- tetragonal HfZrO4 (hafnium zirconate) in I4_1/a, #88, (110)-oriented surface, 7.1-Å-thick slab: PBEsol ionisation energy 5.7 eV
- TiPdSi2 in P21/m, (010) surface, 3.5 Å film: PBEsol density of states within about 0.2 eV of the Fermi energy 0.786 states/eV per atom
- orthorhombic Ga4Al2P3N3 in C222, #21: PBEsol E_f -0.5 eV/atom
- monoclinic Ge2SiN4 in Pm, #6, Al on the Ge site (Al_Ge) (site 2 of 4), 1 out of 8: PBEsol lattice parameter a 7.967 angstrom, lattice parameter b 3.031 angstrom, unit-cell edge length c 7.965 angstrom, average bond length at the dopant site (4 nearest neighbors) 1.828 angstrom, relative change in volume per atom 0.209 %
- orthorhombic PtCu2 in Immm, #71, Ni on the Pt site (Ni_Pt), 20% Ni substitution: revPBE density of states within about 0.4 eV of the Fermi energy 0.539 states/eV per atom
- Ta2Si in I4/mcm, (101) surface, 3.9 Å film: PBEsol surface energy per unit area 2.7 J/m2
- Ba2SnO4, (001) film, about 13 Å thick, with Pb for the outermost Ba: HSE06@PBE computed band gap 3.7 eV
- trigonal ScGaAlN3 in P3m1, #156: LDA (remark: doubtful: it includes the strain energy of another functional's geometry) E_f -1.4 eV/atom
- Hf2Sn2PtSe10 in P3m1: rev-vdW-DF2 (remark: doubtful) unit-cell edge length c 29.90 angstrom
- tetragonal InGaTe5 in I-4, #82: vdW-DF-C09 E_f -0.2 eV/atom
- trigonal GaAl3N3P(11-20) surface in P3m1, #156, 6.6-Å-thick slab: PBEsol E_vac − E_CBM 3.6 eV
- hexagonal gadolinium sesquioxide in P-3m1, #164: PBEsol V/N 14 Å^3/atom [lab value: Gd2O3 (Ia-3): volume 15.70 Å³/atom (diffraction)]
- Mg3SSe2 in I-4m2, Sb substituting for Se, 25% Sb: r²SCAN computed maximum bandgap in the neighbourhood of the Fermi energy 1.787 eV, computed energy separation between the highest filled and lowest empty states 0.000 eV
- monoclinic GaAlO3 in Cm, #8, Pb on the Ga site (Pb_Ga) (6-fold site), 1 out of 6: r²SCAN net μ_spin per cell 1 μ_B, maximum local spin moment 0.151 μ_B
- Ta2VN3 in P-62m: SevenNet-0 (machine-learned potential) elastic stiffness constant C11 213.3 GPa, elastic stiffness constant C12 312.4 GPa, elastic stiffness constant C13 186.4 GPa, elastic stiffness constant C33 460.1 GPa, elastic stiffness constant C44 57.25 GPa
- O3-type sodium thiochromite(11-20) surface, 7.1-Å-thick slab: PBEsol maximum local spin moment 2.693 μ_B
- rhombohedral Pd3PtAl3Ge in R3, #146: PBEsol V/N 14 Å^3/atom
- AlAs (aluminium arsenide), (110) film, approximately 14 Å thick: HSE06 computed direct band gap 2.084 eV
- Y2O3 in R-3c, neutral H interstitial, 30-atom cell: HSE06@PBE computed energy separation between the highest filled and lowest empty states 2.627 eV, net μ_spin per cell 1 μ_B, maximum local spin moment 0.167 μ_B
- Sc2O3 in R-3c, Sn substituting for Sc, 25% Sn: LAK computed maximum bandgap in the neighbourhood of the Fermi energy 2.323 eV, computed energy separation between the highest filled and lowest empty states 0.155 eV [lab value: undoped Sc2O3 (cubic, Ia-3): band gap 6.0 eV]
- orthorhombic VPtNi in Imm2, #44: PET-OMat-S (machine-learned potential) shear modulus (VRH average) 94.62 GPa, polycrystalline Young's modulus (Hill) 248.6 GPa
- tetragonal Bi2O2S (bismuth oxysulphide) in I4/mmm, #139, N on the O site (N_O), 1 out of 10: SCAN net μ_spin per cell 1 μ_B, maximum local spin moment 0.142 μ_B
- tetragonal Rb3Mn2Cl7 in I4/mmm, #139, neutral Mn self-interstitial (Mn_i), 24-atom host supercell: r²SCAN net μ_spin per cell 23 μ_B, maximum local spin moment 4.462 μ_B
- tetragonal AlB2N3(100) surface in I-4m2, #119, 5.4-Å-thick slab: SevenNet-0 (machine-learned potential) surface energy per unit area 0.3 J/m2
- TaTiSi2, (100) film, thickness t ≈ 10 Å (ordered-cell indices), Nb substitution at the outermost Ti sites: PBE+rVV10L computed band gap 0.0 eV
- ScTaO4 in I-4m2, N substituting for O (next to 1 Sc and 2 Ta), 1 in 20: PBE net μ_spin per cell 0.999 μ_B, maximum local spin moment 0.476 μ_B
- cubic InW3 in Fm-3m, #225: PBE (remark: doubtful: the cell and its end members may not have kept one structure) alloy formation energy referenced to the Im-3m phases of tungsten and indium 593.5 meV/atom
- Hf2GeSi3 in C2, (100) surface, 6.6 Å film: PBEsol surface energy per unit area 1.9 J/m2
- rhombohedral PbSnI4 in R-3m, #166: PBEsol+D3 computed maximum bandgap in the neighbourhood of the Fermi energy 1.800 eV, computed energy separation between the highest filled and lowest empty states 1.800 eV
- hexagonal ZrBr3 (zirconium(III) bromide) in P6_3/mcm, #193, Ti on the Zr site (Ti_Zr), 1 out of 6: PBE+D3(BJ) net μ_spin per cell 0.782 μ_B, maximum local spin moment 0.619 μ_B
- CoFe in P21/m, (010) surface, 12.0 Å film: PBEsol (remark: doubtful: it includes the strain energy of another functional's geometry) surface energy per unit area 2.9 J/m2
- monoclinic YLuCl6 in C2, #5, sheet, 1 layer thick: HSE06@PBE computed band gap 6.7 eV